{"formula": "Mg3Si2GeP6", "sg": "C2", "xc": "PBEsol+D3", "calculated minimum direct band gap [eV]": 0.430}
{"formula": "BaPbNCl", "sg": "Pmm2, No. 25", "case": "P = 3 GPa", "xc": "HSE06", "electronic DOS in a window of about ±0.2 eV centered on the Fermi energy [states/eV per atom]": 0.175, "mean carrier speed at the Fermi energy [10⁵ m/s]": 3.621}
{"formula": "CdMgSeTe", "sg": "Pmn21", "case": "on the lattice of HgMgSeTe", "xc": "SCAN", "me* [m_e]": 0.15}
{"formula": "HfSnPtSe₆", "sg": "P3m1, No. 156", "case": "at the lattice parameters of HfSnPtS₆", "xc": "LDA", "electronic DOS in a window of about ±0.2 eV centered on the Fermi energy [states/eV per atom]": 0.159}
{"formula": "CaZn₂O₃", "sg": "Immm, No. 71", "case": "P = 15 GPa", "xc": "HSE06", "calculated minimum direct band gap [eV]": 4.028}
{"formula": "HfZrSnSe₆", "sg": "R3, No. 146", "xc": "rev-vdW-DF2", "average volume per atom [Å³/atom]": 26}
{"formula": "CsScS₂", "sg": "P6₃/mmc, No. 194", "case": "P = 2 GPa", "xc": "PET-OMAD-S (machine-learned potential)", "average volume per atom [Å³/atom]": 24}
{"formula": "C3H9ClSi", "sg": "P21/m", "case": "+1% biaxial strain in the (100) plane", "xc": "r2SCAN+D3(BJ)", "average volume per atom [Å³/atom]": 11, "experiment": "unstrained C3H9ClSi (P21/m): volume 11.72 Å³/atom (157 K, diffraction)"}
{"formula": "Nb2SiC", "sg": "P63/mmc", "case": "+1% biaxial strain in the (0001) plane", "xc": "revTPSS", "calculated bandgap [eV]": 0.0}
{"formula": "WMo₂CrC₄", "sg": "Cm, No. 8", "xc": "SCAN", "remark": "doubtful: it includes the strain energy of another functional's geometry", "configurational energy (Amm2 ordering taken as zero) [meV atom⁻¹]": -1.880}
{"formula": "lithium hexafluorostannate", "sg": "R3, No. 146", "xc": "LDA", "remark": "doubtful: it includes the strain energy of another functional's geometry", "ΔEf [eV per atom]": -2.9}
{"formula": "FeCo₂Ni", "sg": "P4/mmm, No. 123", "xc": "PBEsol", "average volume per atom [Å³/atom]": 11}
{"formula": "Zr₇C₃N₄", "sg": "R3̄m, No. 166", "case": "-1.5% axial strain in the [112̄0] direction", "xc": "r²SCAN", "a [angstrom]": 3.282, "c [angstrom]": 56.43, "crystallographic density Dx [g/cm3]": 6.977, "mean distance to the closest neighbouring atom [angstrom]": 2.287, "minimum first-shell distance around C [angstrom]": 2.278, "distance from carbon to the furthest atom in its first coordination sphere [angstrom]": 2.360}
{"formula": "Ti3ZrIn2C2", "sg": "P-3m1", "case": "on the lattice of Hf3ZrIn2C2", "xc": "r²SCAN", "electronic DOS in a window of about ±0.4 eV centered on the Fermi energy [states/eV per atom]": 0.377}
{"formula": "MnSn₂TaO₈", "sg": "Immm, No. 71", "xc": "HSE06", "net magnetic moment μ [μB per atom]": 0.3}
{"formula": "sodium hexafluoroiridate(IV)", "sg": "P3̄1m, No. 162", "case": "P = 10 GPa", "xc": "r2SCAN+rVV10", "net magnetic moment μ [μB per atom]": 0.1}
{"formula": "BaSc2FeO6", "sg": "R-3", "xc": "r²SCAN", "net magnetic moment μ [μB per atom]": 0.2}
{"formula": "WRuCu", "sg": "I4mm, No. 107", "xc": "AM05", "ΔEf [eV per atom]": 0.2}
{"formula": "Ag₃BrI₂", "sg": "Imm2, No. 44", "xc": "GFN1-xTB (tight binding)", "mh* (harmonic average over directions) [m_e]": 0.786, "modulus of rigidity (Hill average) [GPa]": 8.02, "isotropic Young's modulus in the Voigt–Reuss–Hill (VRH) scheme [GPa]": 22.55, "Poisson's ratio (Voigt–Reuss–Hill average)": 0.406, "longitudinal wave speed cL in a polycrystal [km s⁻¹]": 3.099}
{"formula": "Ti2InN", "sg": "R3m", "case": "-4.5% biaxial strain in the (11-20) plane", "xc": "r²SCAN", "electronic DOS in a window of about ±0.2 eV centered on the Fermi energy [states/eV per atom]": 0.489, "mean carrier speed at the Fermi energy [10⁵ m/s]": 3.111, "strain-induced change in total energy [meV atom⁻¹]": 63.16, "half-trace of the in-plane stress tensor (compression negative) [GPa]": -16.22}
{"formula": "Sn₂SiSSe₅", "sg": "P3m1, No. 156", "xc": "mBEEF", "remark": "doubtful: it includes the strain energy of another functional's geometry", "ΔEf [eV per atom]": -0.3}
{"formula": "Sc₂CrPd₉", "sg": "P4/mmm, No. 123", "xc": "mBEEF", "electronic DOS in a window of about ±0.4 eV centered on the Fermi energy [states/eV per atom]": 0.805, "spin polarisation near the Fermi level [%]": 23.12, "max. atomic spin moment ms [μ_B]": 3.451}
{"formula": "ordered MgS₀.₃₇₅Se₀.₅Te₀.₁₂₅", "sg": "P4/mmm, No. 123", "xc": "PET-OMat-S (machine-learned potential)", "remark": "without LO-TO splitting", "highest optical phonon frequency at Γ [cm-1]": 341}
{"formula": "Ru₉Al", "sg": "P6̄m2, No. 187", "xc": "MS1", "electronic DOS in a window of about ±0.2 eV centered on the Fermi energy [states/eV per atom]": 0.747}
{"formula": "ordered GaCl₀.₅Br₂.₅", "sg": "Pm, No. 6", "xc": "r2SCAN+D3(BJ)", "me* [m_e]": 0.52}
{"formula": "alpha-yttrium fluorosulfide", "sg": "P4/nmm, No. 129", "xc": "HSE06", "a [angstrom]": 3.769, "c [angstrom]": 6.818, "crystallographic density Dx [g/cm3]": 4.800, "mean distance to the closest neighbouring atom [angstrom]": 2.563, "experiment": "a = 3.77, c = 6.8 Å (α (PbFCl type), X-ray powder diffraction), density 4.79 g/cm³ (tetragonal PbFCl type, X-ray density)"}
{"formula": "CuAu₃Ag₂In₄Sn₂", "sg": "Amm2, No. 38", "xc": "PBEsol", "remark": "doubtful: the k-mesh, or the interpolation on it, may be too coarse", "electronic DOS in a window of about ±0.4 eV centered on the Fermi energy [states/eV per atom]": 0.395, "configurational energy (Fmm2 ordering taken as zero) [meV atom⁻¹]": 3.717}
{"formula": "MgCu₂HfTe₄", "sg": "I4̄2m, No. 121", "xc": "WC", "elastic stiffness coefficient c11 [GPa]": 64.52, "elastic stiffness coefficient c12 [GPa]": 50.38, "elastic stiffness coefficient c13 [GPa]": 47.62, "elastic stiffness coefficient c33 [GPa]": 68.70}
{"formula": "ZnWN₂", "sg": "P6₃mc, No. 186", "xc": "PBEsol+SOC", "electronic DOS in a window of about ±0.2 eV centered on the Fermi energy [states/eV per atom]": 0.040}
{"formula": "Lu₃In₅", "sg": "Cmmm, No. 65", "xc": "MACE-MPA-0 (machine-learned potential)", "lowest optical phonon frequency at Γ (imaginary shown as negative) [cm-1]": 20.75}
{"formula": "ScNiZnAl", "sg": "F4̄3m, No. 216", "xc": "HSE12", "elastic stiffness coefficient c44 [GPa]": 69.10, "Poisson's ratio (Voigt–Reuss–Hill average)": 0.306, "longitudinal wave speed cL in a polycrystal [km s⁻¹]": 5.755, "S-wave velocity of the polycrystalline material [km s⁻¹]": 3.040, "Debye characteristic temperature from elastic data [K]": 412.2}
{"formula": "MoRu₄Ge₃", "sg": "I4/mmm, No. 139", "xc": "r²SCAN", "electronic DOS in a window of about ±0.2 eV centered on the Fermi energy [states/eV per atom]": 0.462, "max. atomic spin moment ms [μ_B]": 1.327}